Simulation summary

(010) monoclinic ordered GaP0.4As0.4Sb0.2 surface (Cm), film thickness 4.0 Å
functional: DFT-PBEsol
ionization energy: 5.25 eV

(001) cubic ZrOS surface, film thickness 11.3 Å
functional: DFT (LDA)
ionization energy: 4.89 eV

(100) tetragonal KMgAs surface (P4/nmm), film thickness 6.9 Å
functional: RPBE
ionization energy: 3.18 eV

MgO, (110) film, about 10 Å thick, with Zn for the outermost Mg
functional: DFT (r2SCAN)
ionization energy: 5.90 eV

(010) monoclinic ZrO2 surface (P21/c), film thickness 7.9 Å
functional: HSE06@PBE
ionization energy: 4.92 eV

(100) orthorhombic Ga2AlAs3 surface (Imm2), film thickness 6.1 Å
functional: DFT-PBE
ionization energy: 5.14 eV

MgGeN2 (P3m1), (11-20) surface, 6.4 Å film
functional: PBE+D3
ionization energy: 4.87 eV

3R-MoSSe (R3m), sheet, 3 layers
functional: PBE+D3(BJ)
remark: doubtful
ionization energy: 3.71 eV

(11-20) trigonal GaAl2Sb3 surface (P3m1), film thickness 4.3 Å
functional: WC
ionization energy: 4.95 eV

(11-20) InN surface, film thickness 3.5 Å
functional: DFT-PBEsol
ionization energy: 5.54 eV

rock-salt AgCl (Fm-3m), (110) surface, 3.9 Å film
functional: DFT-PBEsol
ionization energy: 6.05 eV
observed: AgCl (Fm-3m): ionisation energy 6 eV (photoemission threshold)

B2AsSb (R3m), (11-20) surface, 7.2 Å film
functional: DFT-PBE
ionization energy: 4.97 eV

CdCl2, sheet
functional: LAK
ionization energy: 8.51 eV

(10-10) trigonal In3AlGa2P3As3 surface (P31m), film thickness 12.3 Å
functional: DFT-PBEsol
ionization energy: 4.98 eV

(10-10) trigonal In5GaN6 surface (P31m), film thickness 10.4 Å
functional: r²SCAN+D3(BJ)
ionization energy: 5.35 eV

In5As4Sb (I-4m2), (100) surface, 4.4 Å film
functional: DFT-PBEsol
ionization energy: 4.84 eV

(100) orthorhombic TaNbO5 surface (Pmn21), film thickness 3.9 Å
functional: DFT-PBE
ionization energy: 6.78 eV

(11-20) rhombohedral ordered In0.5Al0.5Sb surface (R3m), film thickness 4.5 Å
functional: hybrid DFT (HSE06)
ionization energy: 5.38 eV

zinc-blende AlAs (F-43m), (110) surface, 6.1 Å film
functional: PW91
ionization energy: 5.41 eV
observed: AlAs (F-43m): ionisation energy 6 eV

SnSiGe2 (R3m), (11-20) surface, 8.2 Å film, hydrogen-capped
functional: PBE+D3(BJ)
ionization energy: 4.43 eV

CaF2, film with its surfaces parallel to the (111) planes, thickness ~13 Å, H replacing the outermost F atoms
functional: DFT (r2SCAN)
ionization energy: 6.27 eV

(010) monoclinic Al2Se3 surface (Cc), film thickness 13.4 Å
functional: DFT-PBEsol
ionization energy: 6.04 eV

(001) tetragonal Li4NF surface (I41/a), film thickness 9.8 Å
functional: DFT-PBE
ionization energy: 2.44 eV

Sb4Se3Te3 (C2/m), (010) surface, 8.3 Å film
functional: DFT-PBE
ionization energy: 4.91 eV

rhombohedral InSbSeTe2 (R3m), 2D sheet, 2 layers thick
functional: PBE+D3(BJ)
remark: doubtful
ionization energy: 5.28 eV

(110) GaP surface, film thickness 9.6 Å
functional: revPBE
ionization energy: 5.17 eV
observed: ionisation energy 5.95 eV ((110) face)

trigonal ordered GaSe0.5S0.5 (P3m1), 2D sheet, 3 layers thick
functional: r²SCAN+D3(BJ)
remark: doubtful
ionization energy: 6.03 eV

orthorhombic CrOCl (Pmmn), 2D sheet, 2 layers thick
functional: LDA+U
ionization energy: 6.84 eV

(110) monoclinic Na3Li3Cl4I2 surface (P2/m), film thickness 6.9 Å
functional: HSE06@PBE
ionization energy: 6.81 eV

(11-20) trigonal ordered Cd0.5Hg0.5BeS2 surface (P3m1), film thickness 7.5 Å
functional: DFT-PBEsol
ionization energy: 5.86 eV

monoclinic ordered Sn0.5Ge0.5SSe (Pm), 2D sheet, 1L nanosheet
functional: HSE06@PBE
remark: doubtful
ionization energy: 6.64 eV

6H-CdI2 (P-3m1), 2D sheet, 2 layers thick
functional: PBE+D3(BJ)
ionization energy: 6.26 eV